PET-OMat-S (machine-learned potential) predicts that the (010) face of ordered Zr0.5Ti0.5O2 [P21/m] (film thickness 7.2 Å) has a γ_surf of 0.61 J/m².
PBE predicts that a neutral carbon-on-silicon antisite defect (site 1 of 3) in SnSi3CGe3 [P1] (32 atoms/cell) has a maximum change in position of a host atom of 0.337 Å.
r²SCAN gives a neutral cadmium monovacancy in CdZnSeTe [R3m] (28-atom cell, μ_i = μ_i(pure element)) (remark: doubtful: it includes the strain energy of another functional's geometry) an E_form of 3.53 eV.
PBE+D3(BJ) predicts that a sheet of WSSe [R3m] (2 layers) has a mean distance to the closest neighbouring atom of 2.454 Å, a thickness excluding van der Waals radii of 9.528 Å and an avg. interlayer spacing of 6.266 Å.
PBE gives Cu3Al4 [C2/m] an average DOS within approximately ±0.4 eV of the Fermi level of 0.350 states/eV per atom.
PBE+D3(BJ) predicts that a sheet of alpha-TeI [P-1] (2 layers) has an E_vac − E_CBM of 4.68 eV.
LDA predicts that a lead atom occupying a gallium lattice site in a sheet of ordered Al0.5Ga0.5Te (dopant: Pb, 12.5%) has a workfunction of 4.45 eV.
PBE predicts that a zinc atom occupying a gallium lattice site (site 2 of 3) in ordered Ga0.5Al0.5P [P1] (1 in every 6 substituted) has a cell parameter a of 3.870 Å, a cell length b of 6.413 Å, a lattice parameter c of 10.25 Å, an average distance from the impurity site to the 4 nearest atoms of 2.379 Å and a ΔV/V (per-atom volumes) of -0.260 %.
PBE predicts that an iodine atom occupying a selenium lattice site (next to 2 Mo and 1 W) in ordered W0.5Mo0.5Se2 [Pmma] (1 in every 16 substituted) has a calculated widest DOS gap near the Fermi level E_F of 0.515 eV and a calculated E_gap (HOMO-LUMO) of 0.000 eV. Experimentally, W0.5Mo0.5Se2 (monolayer, P63/mmc) has an optical gap of 1.65 eV (monolayer, 12 K, photoluminescence).
r²SCAN predicts that a carbon atom occupying a nitrogen lattice site (site 3 of 3) in ordered Hf0.25Zr0.75N [Pmmm] (1 in every 16 substituted) has an average DOS within approximately ±0.4 eV of the Fermi level of 0.300 states/eV per atom.
PBE+D3(BJ) predicts that a selenium atom occupying an arsenic lattice site (site 1 of 2) in Al3P2As [P1] (1 in every 4 substituted) (remark: doubtful: it includes the strain energy of another functional's geometry) has a substitutional energy of 0.23 eV.
r²SCAN predicts that W4TaMo3 [Pm] has a V/N of 16.3 Å^3/atom.
r²SCAN gives a neutral N vacancy (site 8 of 16) in Si2GeN4 [P1] (28-atom cell, from the pure elements) (remark: doubtful) an E_form of 4.76 eV.
r²SCAN+rVV10 gives N substituting for O (site 1 of 4) in ScTaO4 [Pc] (12.5% N) a total magnetization of the cell of 1 μB and a highest spin moment of any atom of 0.546 μB.
r²SCAN predicts that the (110) surface of 3C-SiC [F-43m] (6.2 Å film, hydrogen-capped) has an ionization energy of 5.36 eV.
PBEsol gives Cs3V2CrF12 [Amm2] an average DOS within approximately ±0.4 eV of the Fermi level of 0.352 states/eV per atom, a DOS spin polarization near E_F of 100 %, a highest spin moment of any atom of 2.358 μB and a mixing enthalpy with respect to P-62m CsVF4 and P-62m CsCrF4 of 0.476 meV atom⁻¹.
r²SCAN predicts that a film, in (10-10) orientation, of Sr (around 11 Å in thickness) has a workfunction of 2.54 eV.
r²SCAN+SOC predicts that ordered PtS0.5Se1.5 [P3m1] has an average DOS within approximately ±0.4 eV of the Fermi level of 0.185 states/eV per atom.
r²SCAN+D4 predicts that the (100) face of Mg3H2Cl4 [I4/mmm] (film thickness 14.6 Å) has an ionization energy of 7.76 eV.
HSE06@PBE predicts that the (11-20) face of ordered Mg0.5Cd0.5Te [P3m1] (film thickness 9.1 Å) has an ionization energy of 6.06 eV.
PBE gives LaCuOSe [P4/nmm] a cell parameter a of 4.075 Å and a lattice parameter c of 8.855 Å. Experimentally, LaCuOSe (P4/nmm) has a = 4.067, c = 8.801 Å.
PBE gives a neutral silicon monovacancy in B20 NiSi (32 atoms/cell) an average DOS within approximately ±0.4 eV of the Fermi level of 0.364 states/eV per atom.
PBEsol gives AuCu2Sn [Cmcm] a V/N of 15.4 Å^3/atom.
LDA predicts that BeSnAs2 [R3m] (remark: doubtful) has an average DOS within approximately ±0.2 eV of the Fermi level of 0.026 states/eV per atom.
LDA (VWN) gives the (110) face of L10 NiPt (film thickness 9.6 Å) a net spin moment of 0.51 Bohr magnetons per atom.
r²SCAN+rVV10 predicts that a nanosheet of TiSn2S6 [C2/m] (layer count 1) has an E_vac − E_CBM of 5.83 eV.
PBEsol predicts that a sheet of ReMoW2S8 has an average DOS within approximately ±0.4 eV of the Fermi level of 0.262 states/eV per atom and a max. Γ phonon freq. (computed cell) of 433.4 cm⁻¹.
PBE predicts that a lead atom occupying an indium lattice site in TlIn [R-3m] (1 in every 16 substituted) has a substitutional energy of -0.08 eV.
PBE predicts that the (100) face of NaAlGe [P4/nmm] (film thickness 4.2 Å) has an E_vac − E_CBM of 3.06 eV.
PBEsol gives the (100) face of InAl2As2Sb [Imm2] (film thickness 8.4 Å) a mean distance to the closest neighbouring atom of 2.510 Å, a vertical distance between the film's topmost and bottommost nuclei of 7.202 Å and a smallest interatomic separation of 2.430 Å.
PW91 predicts that the (11-20) face of K4ZnPAs [R3m] (film thickness 14.1 Å) (remark: doubtful: it includes the strain energy of another functional's geometry) has a γ_surf of 0.36 J/m².
PBE predicts that CaMnSi [P4/nmm] has a cell parameter a of 3.937 Å, a lattice parameter c of 7.745 Å, a theoretical density of 3.405 g/cm³, a mean distance to the closest neighbouring atom of 2.600 Å and a smallest interatomic separation of 2.393 Å. Experimentally, it has a = 4.194 Å (300 K, powder X-ray diffraction).